Simulation summary

r2SCAN+rVV10 predicts that an Al4Ni3Pt(110) slab [P4/mmm] (10.2 Å film) has a work function of 4.9 eV.

PBEsol predicts that Al3P2As [P3m1] has a lattice constant a of 3.921 Å, a lattice constant c of 9.603 Å, a density of 2.829 g/cm³, a mean distance to the nearest neighbour of 2.384 Å and a shortest distance between two atoms of 2.371 Å.

LDA predicts that a 2D sheet of MoOS [P4/nmm] (2 layers) has a work function of 5.4 eV.

PBEsol predicts that a neutral P-on-As antisite defect in Fe2CaPAs [I4mm] (25-atom cell, from the pure elements) has a defect formation energy of -0.8 eV.

PBE+D4 gives a Zn2CdMgO4(010) slab [Amm2] (8.0 Å film) a theoretical band gap of 0.0 eV.

Experiment gives Fe0.5Ni0.5 (alloy, Fm-3m) a saturation moment per atom of 1.65 μB (magnetisation). PBEsol gives L10 FeNi [P4/mmm] a net moment of 1.6 μB/atom.

LDA gives SnSi3CGe3 [Pm] a bulk modulus of 87 GPa.

PBEsol gives a Ta3CN2(010) slab [Amm2] (9.2 Å film) a mean distance to the nearest neighbour of 2.047 Å, a distance between the film's outermost nuclei of 8.186 Å and a shortest distance between two atoms of 1.981 Å.

AM05 predicts that Cd3Zn2MgO6 [P3m1] (remark: doubtful: the gap is so narrow that the bands may be inverted) has a hole mass (harmonic mean over directions) of 0.265 m_e.

PET-OMat-S (machine-learned potential) predicts that a N atom occupying a C lattice site (site 1 of 2) in Si3C2Ge [P21] (1 in 8) has a substitution energy of -0.4 eV.

LDA predicts that NiCoFe2B2 [Fmm2] has a lattice constant a of 4.094 Å, a lattice constant b of 6.839 Å, a lattice constant c of 7.053 Å, a density of 8.441 g/cm³, a mean distance to the nearest neighbour of 2.082 Å and a shortest distance between two atoms of 2.047 Å.

PBE+D3(BJ) predicts that a 2D sheet of As2Se3 [P21/c] (3 layers) has an electron affinity of 4.0 eV.

PBE gives the (010) surface of BaZrFe4P4 [C2/m] (3.8 Å film) (remark: doubtful) a work function of 3.7 eV.

PBE gives a vanadium atom occupying a Zr lattice site (site 1 of 2) in Zr3HfO8 [Immm] (1 in 6) a lattice constant a of 6.454 Å, a lattice constant b of 6.841 Å, a lattice constant c of 6.875 Å, a mean distance from the doped site to its 6 nearest neighbours of 2.006 Å and a change in volume per atom of -2.808 %.

r2SCAN predicts that the (010) surface of HfZrN2 [C2/m] (7.9 Å film) (remark: doubtful: it includes the strain energy of another functional's geometry) has a surface energy of 2.6 J/m2.

rSCAN gives a 2D sheet of 1T-TiSe2 (3 layers) (remark: doubtful) a work function of 5.5 eV.

PBEsol gives the (001) surface of PtGa [P213] (5.0 Å film) a work function of 4.9 eV.

LDA predicts that a sheet of AgPb4O4Cl [P4/n] (1 layer) has an electron affinity of 3.0 eV.

r2SCAN+rVV10 predicts that the (010) surface of TiNbSi4 [P21/m] (5.4 Å film) has a density of states within about 0.2 eV of the Fermi level of 0.452 states/eV per atom.

PBE gives a neutral Au-on-Cl antisite defect in Au2ClBr [I41md] (under -2.4% of biaxial strain in the (001) plane, 32-atom cell) a mean outward shift of the defect site's first shell of neighbours of -0.262 Å and a largest shift of a host atom of 1.056 Å.

PBE gives a neutral O vacancy (site 2 of 6) in ZrHf3O8 [Pmm2] (24-atom cell, from the pure elements) a defect formation energy of 6.1 eV.

PBEsol gives NbVO4 [P21/c] a volume of 11 Å³/atom.

r2SCAN predicts that an As atom occupying a Te lattice site in BiKTe2 [R-3m] (under -0.8% of biaxial strain in the (0001) plane, 1 in 14) (remark: doubtful: it includes the strain energy of another functional's geometry) has a substitution energy of 1.8 eV.

PBEsol gives a neutral interstitial Cu atom in SnMgSb2 [R3m] (28-atom cell, from the pure elements) a defect formation energy of -0.1 eV.

PBEsol predicts that the (001) surface of MnAs [Pnma] (6.0 Å film) has a mean distance to the nearest neighbour of 2.374 Å, a distance between the film's outermost nuclei of 5.305 Å and a shortest distance between two atoms of 2.332 Å.

r2SCAN gives an inverse Heusler CoMn2Si(110) slab (6.0 Å film) a density of states within about 0.2 eV of the Fermi level of 0.562 states/eV per atom, a spin polarisation near the Fermi level of -13.23 % and a largest spin moment on one atom of 3.563 μB.

PBE+D3(BJ) predicts that Ti2S3Se [Cm] has a mean spacing of the layers of 5.840 Å.

RPBE gives InAlO3 [Cc] (remark: doubtful: it includes the strain energy of another functional's geometry) an energy of formation of -1.9 eV/atom.

PBEsol+D3 gives a 2D sheet of Al4Te2SeS an electron affinity of 4.0 eV.

PBEsol predicts that a ZrHfO4(010) slab [Pc] (15.1 Å film) has an ionization energy of 7.1 eV.

PBE predicts that a C1b MnNiSb(110) slab (10.4 Å film) has a net moment of 1.3 μB/atom.

PET-OMAD-S (machine-learned potential) gives Si3As4 [P-43m] a volume of 21 Å³/atom.